Simulation summary

* AsRuSb (space group Pmn2_1), -1% isotropic strain within the (010) plane: DFT-PBE (remark: doubtful: the gap is so narrow that the bands may be crossed or inverted) computed smallest direct gap 0.524 eV
* AsGa3P2 (space group Imm2): PBE+D3(BJ) volume 21.4 Å³ per atom
* C14 Laves phase Fe2Ti, ε_[0001] = +1.2%, uniaxial: DFT-PBE (remark: doubtful) density of states within about 0.4 eV of the Fermi level 1.139 states/eV per atom, spin polarisation near the Fermi level -8.24 %, largest spin moment on one atom 1.683 μB, energy relative to the unstrained cell 1.401 meV/atom, uniaxial stress, positive in tension 3.144 GPa [experiment: Fe2Ti (P63/mmc): ordered moment = 1.4 μB (for Fe, the largest, on the 6h site, at 4 K)]
* Bi2Te3 (space group R-3m): GFN1-xTB (tight binding) shear modulus (Hill average) 20.56 GPa, Young's modulus (Hill average) 56.00 GPa, elastic constant C11 96.38 GPa, elastic constant C12 39.22 GPa, elastic constant C13 63.51 GPa, elastic constant C33 87.26 GPa [experiment: shear modulus = 18 GPa (polycrystal, 300 K, resonant ultrasound), Young's modulus = 32 GPa, C11 = 68.47 GPa (single crystal, 300 K, sound velocity), C12 = 21.77 GPa (single crystal, 300 K), C13 = 27.04 GPa (single crystal, 300 K), C33 = 47.7 GPa (280 K, ultrasound)]
* Gd2Co7-type La2Ni7, -2% isotropic strain within the (0001) plane: DFT-PBEsol strain normal to the (0001) plane 1.782 %
* F2Pb (space group P4_2/mnm), under an applied pressure of 2.5 GPa: PET-OMAD-S+D3(BJ) (machine-learned potential) lowest optical phonon at the zone centre (negative if imaginary) -83.57 cm⁻¹
* GaSb3Se4Te2, free-standing 2D crystal, +1.5% equibiaxial in-plane strain: PBE0@PBE (remark: doubtful) ionization potential 5.69 eV
* SiSn (space group R3m), -0.5% biaxial strain in the (0001) plane: PET-OMat-S (machine-learned potential) energy relative to the unstrained cell 0.434 meV/atom, mean in-plane stress, positive in tension -0.515 GPa